r²SCAN+rVV10 run on C4H10N4Na2O7 (P-1) finished: ∂E_g/∂p = 27.9 meV/GPa, theoretical V(dE_g/dV) = -0.62 eV, theoretical change in the smallest direct energy gap per unit volumetric strain = -0.63 eV, bulk modulus B = 22.3 GPa
r²SCAN+rVV10 run on RuOBr2 (Immm, no. 71) finished: ∂E_g/∂p = -45.7 meV/GPa, theoretical V(dE_g/dV) = 1.36 eV, theoretical change in the smallest direct energy gap per unit volumetric strain = 0.52 eV, logarithmic volume derivative of the magnetic moment = 0.36, bulk modulus B = 29.6 GPa
DFT-r2SCAN run on CsRbCO3 (C2/c, no. 15) finished: ∂E_g/∂p = 198 meV/GPa, theoretical V(dE_g/dV) = -5.72 eV, theoretical change in the smallest direct energy gap per unit volumetric strain = -5.72 eV, bulk modulus B = 28.9 GPa
DFT-r2SCAN run on SrSiN2 (I-42d) finished: ∂E_g/∂p = 10.5 meV/GPa, theoretical V(dE_g/dV) = -1.45 eV, theoretical change in the smallest direct energy gap per unit volumetric strain = 1.25 eV, bulk modulus B = 138 GPa
r²SCAN+rVV10 run on MgMn3Te4 (P-4m2, no. 115) finished: ∂E_g/∂p = -61.3 meV/GPa, theoretical V(dE_g/dV) = 2.54 eV, theoretical change in the smallest direct energy gap per unit volumetric strain = 2.00 eV, logarithmic volume derivative of the magnetic moment = 0.20, bulk modulus B = 41.4 GPa
DFT-r2SCAN run on Ba3PtAl10O20 (C2/m, no. 12) finished: ∂E_g/∂p = 13.8 meV/GPa, theoretical V(dE_g/dV) = -1.82 eV, theoretical change in the smallest direct energy gap per unit volumetric strain = -2.00 eV, bulk modulus B = 131 GPa
r²SCAN+U run on BaMn(PO4)2 (C2/m) finished: ∂E_g/∂p = 52.1 meV/GPa, theoretical V(dE_g/dV) = -3.50 eV, theoretical change in the smallest direct energy gap per unit volumetric strain = -3.45 eV, logarithmic volume derivative of the magnetic moment = 0.20, bulk modulus B = 67.1 GPa
r²SCAN+U run on Na3CrCl6 (P-31c, no. 163) finished: ∂E_g/∂p = 5.4 meV/GPa, theoretical V(dE_g/dV) = -0.12 eV, theoretical change in the smallest direct energy gap per unit volumetric strain = -0.16 eV, logarithmic volume derivative of the magnetic moment = 0.06, bulk modulus B = 22.5 GPa
r²SCAN+rVV10 run on C10H12ClNO2 (P-1) finished: ∂E_g/∂p = -78.7 meV/GPa, theoretical V(dE_g/dV) = 0.87 eV, theoretical change in the smallest direct energy gap per unit volumetric strain = 0.60 eV, bulk modulus B = 11.1 GPa
DFT-r2SCAN run on AgVF6 (C2/m, no. 12) finished: ∂E_g/∂p = -30.8 meV/GPa, theoretical V(dE_g/dV) = 0.18 eV, theoretical change in the smallest direct energy gap per unit volumetric strain = 0.18 eV, bulk modulus B = 5.8 GPa
r²SCAN+rVV10 run on ordered InTe0.5Se0.5 (P-6m2, no. 187) finished: ∂E_g/∂p = 0.3 meV/GPa, theoretical V(dE_g/dV) = -0.01 eV, theoretical change in the smallest direct energy gap per unit volumetric strain = -0.01 eV, bulk modulus B = 23.4 GPa
DFT-r2SCAN run on Ba8Bi4O17 (P1, no. 1) finished: ∂E_g/∂p = -1.4 meV/GPa, theoretical V(dE_g/dV) = 0.11 eV, theoretical change in the smallest direct energy gap per unit volumetric strain = 3.61 eV, bulk modulus B = 76.2 GPa
DFT-r2SCAN run on Cs2LiFe(CN)6 (Fm-3m, no. 225) finished: ∂E_g/∂p = -59.6 meV/GPa, theoretical V(dE_g/dV) = 1.65 eV, theoretical change in the smallest direct energy gap per unit volumetric strain = 0.82 eV, logarithmic volume derivative of the magnetic moment = 0.05, bulk modulus B = 27.7 GPa
r²SCAN+rVV10 run on Hf2TeS6 (C2/m, no. 12) finished: ∂E_g/∂p = -131 meV/GPa, theoretical V(dE_g/dV) = 3.47 eV, theoretical change in the smallest direct energy gap per unit volumetric strain = 2.12 eV, bulk modulus B = 26.4 GPa
DFT-r2SCAN run on BaCaFeN2 (C2/m, no. 12) finished: ∂E_g/∂p = -3.8 meV/GPa, theoretical V(dE_g/dV) = 0.21 eV, theoretical change in the smallest direct energy gap per unit volumetric strain = -0.35 eV, logarithmic volume derivative of the magnetic moment = 0.36, bulk modulus B = 55.6 GPa
r²SCAN+U run on ScCrV2O6 (P1, no. 1) finished: ∂E_g/∂p = -7.1 meV/GPa, theoretical V(dE_g/dV) = 1.51 eV, theoretical change in the smallest direct energy gap per unit volumetric strain = 1.47 eV, logarithmic volume derivative of the magnetic moment = 0.30, bulk modulus B = 212 GPa
r²SCAN+U run on CuZnNiF6 (P42nm) finished: ∂E_g/∂p = 1.9 meV/GPa, theoretical V(dE_g/dV) = -0.24 eV, theoretical change in the smallest direct energy gap per unit volumetric strain = -0.29 eV, logarithmic volume derivative of the magnetic moment = 0.05, bulk modulus B = 125 GPa
r²SCAN+rVV10 run on Ba4P2O (I4/mmm, no. 139) finished: ∂E_g/∂p = -34.7 meV/GPa, theoretical V(dE_g/dV) = 1.62 eV, theoretical change in the smallest direct energy gap per unit volumetric strain = 1.62 eV, bulk modulus B = 46.5 GPa
DFT-r2SCAN run on norsethite BaMg(CO3)2 (R-3c, no. 167) finished: ∂E_g/∂p = -25.0 meV/GPa, theoretical V(dE_g/dV) = 1.71 eV, theoretical change in the smallest direct energy gap per unit volumetric strain = 1.71 eV, bulk modulus B = 68.4 GPa [lab value: bulk modulus 66.2 GPa (single crystal, single-crystal X-ray diffraction in a diamond-anvil cell)]
r²SCAN+rVV10 run on C4H12Cl2FeO4 (P21/c) finished: ∂E_g/∂p = 28.1 meV/GPa, theoretical V(dE_g/dV) = -0.42 eV, theoretical change in the smallest direct energy gap per unit volumetric strain = -0.39 eV, logarithmic volume derivative of the magnetic moment = -0.01, bulk modulus B = 14.9 GPa
r²SCAN+U run on MnSb2O6Se (C2/c) finished: ∂E_g/∂p = -35.2 meV/GPa, theoretical V(dE_g/dV) = 1.17 eV, theoretical change in the smallest direct energy gap per unit volumetric strain = 1.08 eV, logarithmic volume derivative of the magnetic moment = 0.03, bulk modulus B = 33.3 GPa
DFT-r2SCAN run on AgMnSnS4 (Imma, no. 74) finished: ∂E_g/∂p = -22.4 meV/GPa, theoretical V(dE_g/dV) = 1.54 eV, theoretical change in the smallest direct energy gap per unit volumetric strain = 1.49 eV, logarithmic volume derivative of the magnetic moment = 0.42, bulk modulus B = 68.9 GPa
r²SCAN+U run on CaVF6 (P-1) finished: ∂E_g/∂p = 2.9 meV/GPa, theoretical V(dE_g/dV) = -0.01 eV, theoretical change in the smallest direct energy gap per unit volumetric strain = -0.50 eV, logarithmic volume derivative of the magnetic moment = -0.01, bulk modulus B = 4.8 GPa
r²SCAN+rVV10 run on AgIn4AlSe8 (P-42m, no. 111) finished: ∂E_g/∂p = 39.6 meV/GPa, theoretical V(dE_g/dV) = -1.33 eV, theoretical change in the smallest direct energy gap per unit volumetric strain = -0.85 eV, bulk modulus B = 33.5 GPa
r²SCAN+rVV10 run on C12H10N2PtS2 (C2/c, no. 15) finished: ∂E_g/∂p = 14.9 meV/GPa, theoretical V(dE_g/dV) = -0.17 eV, theoretical change in the smallest direct energy gap per unit volumetric strain = -0.17 eV, bulk modulus B = 11.5 GPa
DFT-r2SCAN run on RbNaSeO3 (P-3m1, no. 164) finished: ∂E_g/∂p = 2.0 meV/GPa, theoretical V(dE_g/dV) = -0.07 eV, theoretical change in the smallest direct energy gap per unit volumetric strain = -0.45 eV, bulk modulus B = 35.3 GPa
r²SCAN+U run on Mg2CrNb2O8 (C2/c) finished: ∂E_g/∂p = -62.1 meV/GPa, theoretical V(dE_g/dV) = 8.01 eV, theoretical change in the smallest direct energy gap per unit volumetric strain = 7.70 eV, logarithmic volume derivative of the magnetic moment = 0.28, bulk modulus B = 129 GPa
r²SCAN+rVV10 run on C6H15BrN2O4 (P2_1, no. 4) finished: ∂E_g/∂p = 48.1 meV/GPa, theoretical V(dE_g/dV) = -0.65 eV, theoretical change in the smallest direct energy gap per unit volumetric strain = -0.73 eV, bulk modulus B = 13.5 GPa
r²SCAN+U run on Cr2F7 (Imma) finished: ∂E_g/∂p = 4.1 meV/GPa, theoretical V(dE_g/dV) = -0.07 eV, theoretical change in the smallest direct energy gap per unit volumetric strain = -0.07 eV, logarithmic volume derivative of the magnetic moment = 0.02, bulk modulus B = 17.8 GPa
r²SCAN+rVV10 run on C7H16F3NO3S (P-1) finished: ∂E_g/∂p = 292 meV/GPa, theoretical V(dE_g/dV) = -2.91 eV, theoretical change in the smallest direct energy gap per unit volumetric strain = -2.99 eV, bulk modulus B = 10.0 GPa
r²SCAN+rVV10 run on C4H14CuK2N6O8 (P2_1/c, no. 14) finished: ∂E_g/∂p = 5.3 meV/GPa, theoretical V(dE_g/dV) = -0.11 eV, theoretical change in the smallest direct energy gap per unit volumetric strain = 0.72 eV, bulk modulus B = 20.3 GPa
r²SCAN+U run on Ca2AlWO6 (P2_1/c, no. 14) finished: ∂E_g/∂p = -3.4 meV/GPa, theoretical V(dE_g/dV) = 0.64 eV, theoretical change in the smallest direct energy gap per unit volumetric strain = 1.33 eV, logarithmic volume derivative of the magnetic moment = 0.24, bulk modulus B = 189 GPa